DFT results

ordered InAs₀.₅Sb₀.₅ in P4̄m2 (+1% (001) biaxial strain) was studied in PET-OMAD-S (machine-learned potential), where its strain energy equals 1.138 meV/atom and its average in-plane stress (tensile positive) equals 0.583 GPa.
Within PBE, ordered Mg₀.₂₅Zn₀.₇₅S in P3m1 (-1.5% (0001) biaxial strain) is found to have a strain energy of 4.095 meV/atom and an average in-plane stress (tensile positive) of -1.937 GPa.
Within SevenNet-0 (machine-learned potential), TiO2(B) in C2/m (+3.6% uniaxial strain along [010]) is found to have a mean atomic volume of 12.4 Å³ per atom. In the lab, unstrained TiO2 (P42/mnm) shows a volume of 10.41 Å³/atom (diffraction).
Within rev-vdW-DF2, WSeTe in P6̄m2 (+2% (0001) biaxial strain) is found to have a calculated electronic band gap of 0.00 eV.
Within LAK, In₄N₃As in Amm2 (+1% (010) biaxial strain) is found to have an average DOS within approximately ±0.2 eV of the Fermi level of 0.099 states/eV per atom.
Zr₂Hf₂C₃N in R3̄m was studied in PET-OMat-S (machine-learned potential), where its mean atomic volume equals 12.6 Å³ per atom.
Zn2SeTe in R3m (-2% biaxial strain in the (0001) plane) was studied in PBEsol, where its calculated electronic band gap equals 0.51 eV. Experimentally, unstrained ZnSe0.5Te0.5 (alloy, F-43m) has a band gap of 2.3 eV.
Within r2SCAN, ordered Sn₀.₂₅Si₀.₇₅O₂ in C2 is found to have an effective mass of electrons of 0.78 m_e.